First-principles data

formula; space group; system; functional; remark; highest optical phonon frequency at Γ [cm-1]; measured
scheelite-type ZrGeO4; -; under biaxial strain of -0.8% in the (100) plane; rigid-ion Morse (force field); without LO-TO splitting; 914; unstrained ZrGeO4 (I41/a): highest zone-centre phonon = 802 cm⁻¹ (powder, Raman spectroscopy)
Ba3Sb2O8; #166; (0001) in-plane biaxial strain of +2.4%, no out-of-plane cell relaxation; PBEsol; without LO-TO splitting; 738; -
WMo2S2Se4; #8; uniaxial strain ε = -1.2% along [010]; r²SCAN+D3(BJ); without LO-TO splitting; 417; -
L12 Mn3Pt; Pm-3m; +1.2% uniaxial strain along [110]; HSE06; "doubtful: the cells may differ in a second way, such as a distortion that only some of them made, so their differences needn't come from the stated change; without LO-TO splitting"; 260; -